Simulation summary

With DFT (r2SCAN), we obtain for a neutral missing selenium atom (site 1 of 2) in Pb4SnSe2Te3 [Imm2] (30-atom simulation cell) a calculated largest Eg near the Fermi energy of 0.377 eV and a calculated occupied-unoccupied gap of 0.377 eV. Calculations on GaAl5GeBN8 [Fmm2] (dopants far apart) with hybrid DFT (HSE06) yield a calculated largest Eg near the Fermi energy of 2.183 eV and a calculated occupied-unoccupied gap of 0.801 eV. Calculations on a selenium-for-chlorine substitution in LiBaInCl6 [P312] (x_Se = 5.56%) with hybrid DFT (HSE06) (remark: doubtful) yield a calculated largest Eg near the Fermi energy of 2.003 eV. Calculations on a magnesium-for-scandium substitution in NaScP2S6 [Fdd2] (site fraction 1/4) with hybrid DFT (HSE06) yield a calculated largest Eg near the Fermi energy of 3.436 eV, a calculated occupied-unoccupied gap of 0.070 eV, a net μ_spin per cell of 1 μB and a maximum spin magnetic moment on a single atom of 0.067 μB. Calculations on Nb substituting for Os in double perovskite Ca2FeOsO6 [P21/c] (1 in 4) with DFT (PBEsol) (remark: doubtful) yield a calculated largest Eg near the Fermi energy of 0.291 eV and a calculated occupied-unoccupied gap of 0.291 eV. Measurements on undoped Ca2FeOsO6 (P21/c) find a band gap of 1.2 eV. With hybrid DFT (HSE06), we obtain for a scandium-for-zirconium substitution in Cs2Cu2ZrTe4 [C222] (site fraction 1/4) a calculated largest Eg near the Fermi energy of 1.946 eV and a calculated occupied-unoccupied gap of 0.000 eV. Calculations on a chromium-for-niobium substitution in Ba3SrNb2O9 [P-3m1] (site fraction 1/4) with DFT (PBEsol) (remark: doubtful) yield a calculated largest Eg near the Fermi energy of 0.865 eV. With hybrid DFT (HSE06), we obtain for chalcopyrite AgInS2 a calculated largest Eg near the Fermi energy of 1.503 eV and a calculated occupied-unoccupied gap of 1.503 eV. When it is measured, the band gap is 1.9 eV (chalcopyrite, 298 K, low-temperature form). With hybrid DFT (HSE06), we obtain for a neutral gallium-on-antimony antisite defect in RbGaSbH [P3m1] (36-atom simulation cell) a calculated largest Eg near the Fermi energy of 0.976 eV and a calculated occupied-unoccupied gap of 0.976 eV. Calculations on a bromine-for-nitrogen substitution in Ge2N2O [Cmc21] (site fraction 1/16) with vdW-DF3-opt1 yield a calculated largest Eg near the Fermi energy of 1.201 eV and a calculated occupied-unoccupied gap of 1.201 eV. Calculations on a neutral missing chlorine atom (site 1 of 2) in Na2LiScCl6 [R3] (40-atom simulation cell) with DSH yield a calculated largest Eg near the Fermi energy of 4.778 eV, a net μ_spin per cell of 1 μB and a maximum spin magnetic moment on a single atom of 0.524 μB. With hybrid DFT (HSE06), we obtain for GaB4As5 [Cm] a calculated largest Eg near the Fermi energy of 1.056 eV and a calculated occupied-unoccupied gap of 1.056 eV. With DFT (r2SCAN), we obtain for SnGe2Si3N8 [Imm2] a calculated largest Eg near the Fermi energy of 2.788 eV and a calculated occupied-unoccupied gap of 2.788 eV. With hybrid DFT (HSE06), we obtain for a germanium-for-carbon substitution (site 1 of 5) in SiC [P3m1] (site fraction 1/35) a calculated largest Eg near the Fermi energy of 2.240 eV and a calculated occupied-unoccupied gap of 2.240 eV. When undoped SiC (4H polytype, P63mc) is measured, the band gap is 3.26 eV. Calculations on a phosphorus-for-nitrogen substitution in YWN3 [R3c] (site fraction 1/24) with r²SCAN50 yield a calculated largest Eg near the Fermi energy of 4.380 eV and a calculated occupied-unoccupied gap of 4.380 eV. Calculations on a neutral missing tellurium atom in RbSbTe2 [R-3m] (28-atom simulation cell) with DFT (PBEsol) yield a calculated largest Eg near the Fermi energy of 0.507 eV and a calculated occupied-unoccupied gap of 0.507 eV.